DFT-PBE gives SnGeTe2 (space group Cm) (+1.5% (001) biaxial strain) a cell volume per atom of 32 A^3/atom.

rev-vdW-DF2 gives ScBN2 (space group P-6m2) (remark: without LO-TO splitting) a highest Γ-point phonon frequency of 947 cm-1.

PET-OMat-S (machine-learned potential) predicts that ZnBe3S2Se2 (space group R3m) has a heat of formation of -0.8 eV/atom.

PBE+U predicts that Cd3RhY7Eu3 (space group P63/mmc) has a heat of formation of -0.3 eV/atom.

PET-OMat-S (machine-learned potential) predicts that GaIn5Sb6 (space group C2/m) (remark: without LO-TO splitting) has a highest Γ-point phonon frequency of 137 cm-1.

vdW-DF2 predicts that copper indium selenide (CuInSe2) (space group P-4m2) (P = 2 GPa) has a cell volume per atom of 27 A^3/atom. In experiments on CuInSe2 (I-42d) at ambient pressure, the volume is 24.29 Å³/atom (diffraction).

DFT-PBE predicts that HCdOCl (space group P63mc) (under uniaxial strain of +2.4% in the [11-20] direction) has a mean strain normal to the load axis of -0.911 %.

PET-OMat-S (machine-learned potential) predicts that tetragonal AGS (remark: without LO-TO splitting) has a highest Γ-point phonon frequency of 333 cm-1. In experiments on it, the highest zone-centre phonon is 368.3 cm⁻¹ (E(TO) mode).